Computed values

Within r²SCAN+DMFT at 600 K with a fixed double counting, D019 Co3Pt in P63/mmc (double counting: fixed, bands: r2scan, kelvin: 600) is found to have a resistivity's change with a tenth of the assumed scattering rate of 26 % and a paramagnet's electronic thermal conductivity at 600 K by DMFT of 32.5 W/(m K). Within r2SCAN, Ti$_{2}$GaMg$_{2}$Lu$_{3}$O$_{12}$ in I4$_{1}$/acd, no. 142 is found to have a formation energy of -3.32 eV per atom. Within Boltzmann equation in PET-MAD, on a structure that the potential relaxed and DFT didn't, MoMg$_{3}$N$_{4}$ in P$\bar{4}$3m, no. 215 (temperature: 300) is found to have a mean lattice thermal conductivity at 300 K by the Boltzmann equation in a learned potential of 51.68 W/(m K), a lattice thermal conductivity in its best direction at 300 K by the Boltzmann equation in a learned potential of 51.68 W/(m K), a lattice thermal conductivity in its worst direction at 300 K by the Boltzmann equation in a learned potential of 51.68 W/(m K), a ratio of the best direction's lattice thermal conductivity to the worst's at 300 K by the Boltzmann equation in a learned potential of 1.00, a mean lattice thermal conductivity with one isotope of each element at 300 K by the Boltzmann equation in a learned potential of 57.20 W/(m K) and a mean width of the phonons, as a share of their frequency, at 300 K by the Boltzmann equation in a learned potential of 0.44 %. Within r2SCAN, Be$_{3}$Mn in P6$_{3}$/mmc, no. 194 is found to have a net magnetic moment of 0.62 μB per atom. La3Cu3Bi4 in I-43d was studied in HSE06, where its calculated least direct gap equals 0.60 eV. In$_{2}$AsSe in P$\bar{3}$m1, no. 164 was studied in HSE06+D3, where its net magnetic moment equals 0.00 μB per atom. Within HSE06+D3, germanium arsenide in P6$_{3}$/mmc, no. 194 is found to have a formation energy of 0.00 eV per atom. Within r²SCAN+rVV10, MgSb$_{2}$S$_{4}$ in R$\bar{3}$m, no. 166 is found to have a bulk modulus of 41 GPa. Y$_{3}$CaSe$_{4}$ in Pm$\bar{3}$m, no. 221 was studied in r2SCAN, where its bulk modulus equals 76 GPa. Within r2SCAN, Mg2Cu3Zn in P63/mmc is found to have a density of 5.87 g/cm³, an energy above competing phases of -3 meV/atom, a cohesive energy of 2.94 eV/atom and a states at Fermi level of 0.34 per eV per atom. sodium tetrafluoroberyllate in Fddd, no. 70 (element: Na) was studied in a learned potential, harmonic, on a structure that the potential relaxed and DFT didn't, where its lowest optical phonon at Γ (negative if imaginary) by a learned potential equals 86 cm⁻¹, its highest phonon at Γ without the LO shift by a learned potential equals 870 cm⁻¹, its lowest phonon among the waves that double the cell (negative if imaginary) by a learned potential equals 52 cm⁻¹, its most imaginary phonon (negative, or 0 if there is none) by a learned potential equals 0 cm⁻¹, its top of the phonon spectrum by a learned potential equals 937 cm⁻¹ and its mean phonon frequency by a learned potential equals 332 cm⁻¹. Within r2SCAN, ZnAu$_{2}$LaBa$_{2}$ in P4/mmm, no. 123 is found to have a volume of 30.6 Å³ per atom. cobalt sulfarsenide in Pmn2$_{1}$, no. 31 was studied in r2SCAN, where its volume equals 14.7 Å³ per atom. Measurements on CoAsS (Pca21) find a volume of 14.49 Å³/atom (diffraction). Zr$_{2}$CN in I4$_{1}$/amd, no. 141 was studied in r2SCAN, where its net magnetic moment equals 0.00 μB per atom. the (010) AlMgSiP$_{3}$ surface in Cm, no. 8 was studied in r2SCAN, where its surface energy equals 0.81 J/m². Within evGW0 from r²SCAN, lithium aluminum disulfide in I$\bar{4}$2d, no. 122 is found to have a least direct gap by evGW0 of 5.82 eV. ScAl3N4 in Amm2 was studied in r2SCAN, where its electronic permittivity equals 4.92, its lowest optical vibration at Γ equals 182 cm⁻¹, its highest vibration at Γ, with the longitudinal shift equals 852 cm⁻¹ and its mean frequency of the polar vibrations equals 604 cm⁻¹. 4H-gallium phosphide in P6$_{3}$mc, no. 186 was studied in HSE06, where its calculated band gap equals 2.22 eV. Experimentally, GaP (phase not stated) has a band gap of 2.3 eV (rounded value). Within r2SCAN, Na3Al2V3O12 in Ia-3d is found to have a formation energy of -2.72 eV per atom. Within r2SCAN, TeSe$_{2}$ in C2, no. 5 is found to have a formation energy of -0.01 eV per atom. Within derived from AMSET without the carriers' screening of phonons (r²SCAN's bands fitted to HSE06's, with spin-orbit coupling), and from the phonons' Boltzmann equation (r²SCAN), In2SiTe in I-42d (temperature: 300) is found to have a peak figure of merit with holes at 600 K for the lattice scaled from 300 K of 0.39. ZrY$_{3}$O in Pm$\bar{3}$m, no. 221 was studied in r²SCAN, with independent particles, where its film's extinction coefficient k at 365 nm equals 2.26 and its film's refractive index n at 365 nm equals 1.66. Within Meep, on r²SCAN, CuTaSi in Pnma, no. 62 is found to have a contrast of the mask's dense lines of 95.3 % and a mask's difference in best focus between two pitches of 5.4 nm. Ru$_{4}$Te$_{7}$Se in R3, no. 146 (wavelength: 670, thickness: 2500, diameter: 30, bias: 5, gap: HSE06, bands: semilocal, shift: 0.13) was studied in AMSET (on r²SCAN's bands) (remark: with an input set by hand), where its mobility of electrons in the photodiode equals 446.3 cm²/(V s) and its mobility of holes in the photodiode equals 36.1 cm²/(V s). Within HSE06, ZnHgSi$_{2}$P$_{4}$ in I$\bar{4}$, no. 82 is found to have a volume of 20.1 Å³ per atom. Ho$_{3}$AsSeS in Imm2, no. 44 (pH: 7) was studied in a Pourbaix diagram (r²SCAN+rVV10, with tabulated energies of ions and oxides), where its driving force to decompose in water at pH 7 and 1.23 V equals 5.45 eV per atom, its share of its atoms other than O and H that dissolve or leave as gas at pH 7 and 1.23 V equals 67 % and its volume of the solids with oxygen that it turns into at pH 7 and 1.23 V, over its own equals 0.5. GaMnBiO$_{5}$ in Pbam, no. 55 was studied in r²SCAN+U (remark: without scattering by spins), where its lattice thermal conductivity along a at 300 K by the Boltzmann equation in r2SCAN+U equals 4.19 W/(m K), its lattice thermal conductivity along b at 300 K by the Boltzmann equation in r2SCAN+U equals 5.41 W/(m K), its lattice thermal conductivity along c at 300 K by the Boltzmann equation in r2SCAN+U equals 5.19 W/(m K), its lattice thermal conductivity in its best direction at 300 K by the Boltzmann equation in r2SCAN+U equals 5.41 W/(m K) and its mean lattice thermal conductivity with one isotope of each element at 300 K by the Boltzmann equation in r2SCAN+U equals 4.95 W/(m K). Within r2SCAN, the (211) surface of CsRbZrTe3 in Pbcm (remark: perhaps lowered by a distortion) is found to have a surface energy of 0.19 J/m². Within r2SCAN, InGeSe in R$\bar{3}$m, no. 166 is found to have a formation energy of -0.45 eV per atom. NaMgSb in P4/nmm (temperature: 300) was studied in r²SCAN+rVV10, where its lattice thermal conductivity in its best direction at 300 K by the Boltzmann equation in r2SCAN equals 3.23 W/(m K), its mean lattice thermal conductivity with one isotope of each element at 300 K by the Boltzmann equation in r2SCAN equals 2.84 W/(m K), its share of the heat-carrying phonons' scattering that is by four-phonon collisions at 300 K by the Boltzmann equation in r2SCAN equals 17.3 %, its free path beyond which half of the heat is carried at 300 K by the Boltzmann equation in r2SCAN equals 20.8 nm, its lattice thermal conductivity along a at 300 K by the Boltzmann equation in r2SCAN equals 3.23 W/(m K) and its lattice thermal conductivity along b at 300 K by the Boltzmann equation in r2SCAN equals 3.23 W/(m K). Within r²SCAN+DMFT at 600 K with no U on the anions, TaTiCrO$_{6}$ in P4$_{2}$nm, no. 102 is found to have a photon energy at which an insulator's absorption reaches 5 per μm by DMFT of 2.7 eV, a solar absorptance of an insulator's 200 nm film by DMFT of 16 %, an absorption coefficient at 633 nm by DMFT of 0.2 per μm, a reflectance at 633 nm by DMFT of 18 % and a gap of the paramagnet in DMFT's optics of 1.9 eV. Within r2SCAN, the (112) GaPd$_{2}$ surface in Pnma, no. 62 is found to have a surface energy of 1.50 J/m².